HSE06@PBE gives ordered Al0.75In0.25As [#215] (+1% axial strain in the [110] direction) a calculated band gap of 1.82 eV.
PBE+U gives Sr6Cr5O15 [C2] a max. atomic spin moment ms of 2.770 Bohr magnetons.
r²SCAN gives ordered Sc0.75Ga0.25N [#15] a formation energy from the elements of -1.65 eV per atom.
PBE gives zirconium orthogermanate [#65] an electron band mass of 0.36 mₑ.
GW (G0W0 from PBE) gives GeSi5 [#119] (at p = 1 GPa) a calculated lowest direct band-gap energy E_dir of 1.089 eV.
PBEsol predicts that BaAuInAs2 [P3m1] has a lowest Γ-point phonon frequency excluding acoustic modes (imaginary reported as negative) of 38.83 cm⁻¹.
PBE predicts that Ge2ZrNbO6 [#123] has a N(E) within ~0.2 eV of EF of 0.362 states/eV per atom.
PBE0 gives Mg3H4O5 [#164] a calculated band gap of 6.53 eV.
PET-OMat-S (machine-learned potential) gives NbTi3Si4 [#47] (-1.2% biaxial strain parallel to (001)) a strain energy of 2.886 meV/atom and an average in-plane normal stress (+ tensile, − compressive) of -2.497 GPa.
LDA predicts that AgAlOSe [#25] (remark: doubtful: it includes the strain energy of another functional's geometry) has a formation energy from the elements of -0.84 eV per atom.
PBE gives monoclinic cupric fluoride [#14] (-4.5% axial strain in the [001] direction) (remark: not the ground state; doubtful) a magnetic moment per atom of 0.33 μB per atom.
PBE gives Co3NiSi8 [#221] (+0.8% axial strain in the [001] direction) a N(E) within ~0.4 eV of EF of 0.304 states/eV per atom, a strain energy of 0.214 meV/atom and a uniaxial tensile stress (negative in compression) of 0.748 GPa.
MACE-MPA-0 (machine-learned potential) gives dipotassium disilicate [#88] a stiffness matrix element C44 of 29.92 GPa, a Voigt-Reuss-Hill Poisson ratio ν_VRH of 0.326, a longitudinal sound speed in the polycrystalline material of 6.583 km s⁻¹, a speed of sound (shear waves, polycrystal) of 3.344 km s⁻¹ and a θD^el of 435.3 K.
r²SCAN gives LaLuSc2O6 [P4/mmm] a theoretical density of 6.405 g/cc, an avg. NN distance rNN of 2.163 Å, a unit-cell parameter a of 4.018 Å, a c of 8.028 Å and a mean distance d_avg of the 12 nearest atoms from the Lu site of 2.809 Å.
LDA predicts that Ba2ZrTiO6 [P4/mmm] has a mean atomic volume of 13.3 Å³/atom.
r2SCAN+D3(BJ) gives Sb2SeTe2 [#160] (-1% axial strain in the [11-20] direction) a mean atomic volume of 30.5 Å³/atom. In the lab, unstrained Sb2SeTe2 (R-3m) shows a volume of 30.32 Å³/atom (302 K, diffraction).